[r2SCAN meta-GGA] Pd1 Ta6 V2 in #71, +1% uniaxial strain parallel to [010]: lattice constant a = 3.284 Å, lattice constant b = 9.566 Å, lattice constant c = 9.572 Å, density = 14.29 g/cm³, mean distance to the nearest neighbour = 2.752 Å, shortest distance from Ta to its first shell of neighbours = 2.743 Å
[r2SCAN meta-GGA] MoCo3Si4 in R3, -0.5% biaxial strain in the (0001) plane: lattice constant a = 6.344 Å, lattice constant c = 8.048 Å, density = 6.839 g/cm³, mean distance to the nearest neighbour = 2.305 Å, shortest distance from Co to its first shell of neighbours = 2.288 Å, longest distance from Co to its first shell of neighbours = 2.872 Å
[r2SCAN meta-GGA] W2Pd2AgAu in Imma, at 8 GPa: lattice constant a = 3.883 Å, lattice constant b = 3.886 Å, lattice constant c = 24.48 Å, density = 15.92 g/cm³, mean distance to the nearest neighbour = 2.719 Å, shortest distance from Au to its first shell of neighbours = 2.747 Å
[r2SCAN meta-GGA] As4 B2 In3 Sb1 in #44, -3.6% uniaxial strain parallel to [100]: lattice constant a = 3.750 Å, lattice constant b = 4.015 Å, lattice constant c = 30.15 Å, density = 5.762 g/cm³, mean distance to the nearest neighbour = 2.368 Å, shortest distance from In to its first shell of neighbours = 2.560 Å
[DFT (PBEsol)] Fe1 Nb1 Ru2 in #123: lattice constant a = 3.101 Å, lattice constant c = 5.889 Å, density = 10.29 g/cm³, mean distance to the nearest neighbour = 2.624 Å
[HSE06 hybrid DFT] Sn5SSe3Te in I4mm: lattice constant a = 4.277 Å, lattice constant c = 30.68 Å, density = 5.859 g/cm³, mean distance to the nearest neighbour = 2.825 Å, shortest distance from Te to its first shell of neighbours = 3.043 Å, longest distance from Te to its first shell of neighbours = 3.332 Å
[DFT (PBEsol)] Cd2TeSO8 in P-4m2, at 1 GPa (remark: doubtful: the cell may not be fully relaxed): lattice constant a = 6.115 Å, lattice constant c = 8.555 Å, density = 2.660 g/cm³, mean distance to the nearest neighbour = 1.716 Å, shortest distance from Cd to its first shell of neighbours = 2.098 Å, longest distance from Cd to its first shell of neighbours = 2.112 Å
[PBE+U] Gd3 In2 Pd6 Sn3 in #59: lattice constant a = 4.580 Å, lattice constant b = 12.96 Å, lattice constant c = 10.01 Å
[DFT (PBEsol)] In1 La1 Pd1 Pt1 in #186: lattice constant a = 4.620 Å, lattice constant c = 9.211 Å, density = 10.83 g/cm³, mean distance to the nearest neighbour = 2.838 Å
[r2SCAN meta-GGA] Pb2 S1 Sn1 Te2 in #12: lattice constant a = 7.739 Å, lattice constant b = 13.33 Å, lattice constant c = 7.737 Å, density = 7.256 g/cm³, mean distance to the nearest neighbour = 3.051 Å, β of the conventional cell = 109.8 °
[r2SCAN meta-GGA] Bi1 In1 Ti6 in #200: lattice constant a = 5.267 Å, density = 6.943 g/cm³, mean distance to the nearest neighbour = 2.685 Å
[r2SCAN meta-GGA] BaSiO3 in P212121, +1.2% biaxial strain in the (001) plane: lattice constant a = 4.642 Å, lattice constant b = 5.685 Å, lattice constant c = 12.35 Å, density = 4.350 g/cm³, mean distance to the nearest neighbour = 1.819 Å, shortest distance from Ba to its first shell of neighbours = 2.615 Å; vs measured: BaSiO3 (P212121): a = 4.585, b = 5.619, c = 12.45 Å (powder XRD, on the paper's own axes); unstrained BaSiO3 (orthorhombic, P212121): density 4.399 g/cm³ (298 K)
[HSE06 hybrid DFT] Rb2SBr4 in I4/mmm: lattice constant a = 7.680 Å, lattice constant c = 9.284 Å, density = 3.170 g/cm³, mean distance to the nearest neighbour = 2.807 Å, shortest distance from Rb to its first shell of neighbours = 3.579 Å, longest distance from Rb to its first shell of neighbours = 3.579 Å
[r²SCAN+D3(BJ)] ZrSnSSe3 in Cm, -0.8% biaxial strain in the (100) plane: lattice constant a = 13.98 Å, lattice constant b = 3.731 Å, lattice constant c = 6.541 Å, density = 5.248 g/cm³, mean distance to the nearest neighbour = 2.614 Å, shortest distance from Sn to its first shell of neighbours = 2.610 Å
[DFT (PBEsol)] Sr3Al2In4 in C2/m: lattice constant a = 11.68 Å, lattice constant b = 4.864 Å, lattice constant c = 9.355 Å, density = 5.112 g/cm³, mean distance to the nearest neighbour = 2.970 Å, β of the conventional cell = 108.4 °
[r2SCAN meta-GGA] In3 N1 P2 in #156, under biaxial strain of -1.6% in the (0001) plane: lattice constant a = 3.901 Å, lattice constant c = 9.868 Å, density = 5.367 g/cm³, mean distance to the nearest neighbour = 2.348 Å, shortest distance from In to its first shell of neighbours = 2.172 Å, longest distance from In to its first shell of neighbours = 2.543 Å
[DFT (PBEsol)] ordered Cs₀.₅Rb₀.₅H in #123, under biaxial strain of +2.4% in the (110) plane: lattice constant a = 3.653 Å, lattice constant c = 7.448 Å, density = 3.685 g/cm³, mean distance to the nearest neighbour = 3.127 Å, shortest distance from Cs to its first shell of neighbours = 3.185 Å, longest distance from Cs to its first shell of neighbours = 3.260 Å
[r2SCAN meta-GGA] Ba1 O4 Tl2 in #63, +1.5% uniaxial strain parallel to [001]: lattice constant a = 3.523 Å, lattice constant b = 11.32 Å, lattice constant c = 11.11 Å, density = 9.146 g/cm³, mean distance to the nearest neighbour = 2.285 Å, shortest distance from Ba to its first shell of neighbours = 2.633 Å
[HSE06 hybrid DFT] Sc5Ga3N8 in P2/m: lattice constant a = 5.354 Å, lattice constant b = 6.247 Å, lattice constant c = 5.413 Å, density = 5.321 g/cm³, mean distance to the nearest neighbour = 2.179 Å, β of the conventional cell = 109.8 °
[rVV10] C28H16N2 in C2/c, at 3 GPa: lattice constant a = 10.31 Å, lattice constant b = 23.60 Å, lattice constant c = 6.707 Å, density = 1.573 g/cm³, mean distance to the nearest neighbour = 1.166 Å, shortest distance from N to its first shell of neighbours = 1.345 Å; vs measured: C28H16N2 (C2/c): a = 11.053, b = 23.965, c = 7.263 Å (190 K, on the paper's own axes)
[r2SCAN meta-GGA] La1 Mn2 O7 Sr2 in #107, magnetic ordering: ferromagnetic: lattice constant a = 3.864 Å, lattice constant c = 20.05 Å, density = 5.948 g/cm³, mean distance to the nearest neighbour = 2.085 Å
[r2SCAN meta-GGA] In2B3N5 in I-4m2: lattice constant a = 2.853 Å, lattice constant c = 22.34 Å, density = 6.064 g/cm³, mean distance to the nearest neighbour = 1.776 Å, shortest distance from In to its first shell of neighbours = 2.072 Å, longest distance from In to its first shell of neighbours = 2.108 Å
[r2SCAN meta-GGA] WGe2 in I4/mmm, -2.4% biaxial strain in the (110) plane: lattice constant a = 3.298 Å, lattice constant c = 7.985 Å, density = 12.60 g/cm³, mean distance to the nearest neighbour = 2.619 Å, shortest distance from Ge to its first shell of neighbours = 2.609 Å, longest distance from Ge to its first shell of neighbours = 2.744 Å; vs measured: WGe2 (β, MoSi2 type, I4/mmm): a = 3.32, c = 8.192 Å (synthesised at high pressure); unstrained WGe2 (MoSi2 type, I4/mmm): density 12.1 g/cm³ (X-ray density, Ge-rich limit of homogeneity range, X-ray powder diffraction)
[r2SCAN meta-GGA] Pd2 V1 in #71: lattice constant a = 2.720 Å, lattice constant b = 3.771 Å, lattice constant c = 8.255 Å, density = 10.35 g/cm³, mean distance to the nearest neighbour = 2.680 Å, shortest distance from Pd to its first shell of neighbours = 2.679 Å; vs measured: a = 2.75, b = 3.751, c = 8.25 Å (diffraction, on the paper's own axes)